B1 InN, +0.5% strain applied along the [111] axis
functional: PBEsol
remark: without LO-TO splitting
ω_max(Γ): 270 cm⁻¹
observed: InN (F-43m): highest zone-centre phonon 457 cm⁻¹ (film, Raman scattering)

rhombohedral BaPdLiIn (No. 160)
functional: HSE06
E_f: -0.53 eV/atom

Al2NP (P3m1)
functional: HSE06
remark: doubtful: the gap is so narrow that the bands may be inverted
mh* (harmonic average over directions): 0.410 m₀

half-Heusler MnCoTe, -3% strain applied along the [111] axis
functional: rMS-RPBEl
mean density of states in a window of roughly ±0.2 eV centred on EF: 0.409 states/eV per atom
Fermi-surface average of vF: 4.759 10⁵ m/s
DOS spin polarization near EF: 99.07 %
maximum site-projected spin moment: 3.703 μB
strain energy per atom: 7.245 meV per atom
uniaxial stress σ (positive in tension): -4.292 GPa